We ran PBE+D3(BJ) on Bi4P3Cl3 in C2/m (under biaxial strain of -0.75% in the (001) plane) and found that its volume per atom is 24.8 A^3/atom.
When 2H-metallic silver is calculated with GFN1-xTB (tight binding), the volume per atom is 18.9 A^3/atom. When it is measured, the volume is 17.81 Å³/atom (diffraction).
We ran GGA-PBEsol on ZrN2 in Fm-3m (pressure: 6 GPa) and found that its volume per atom is 11.2 A^3/atom.
When Al2GaScN4 in P-42m (pressure: 15 GPa) is calculated with GGA-PBEsol, the volume per atom is 10.8 A^3/atom.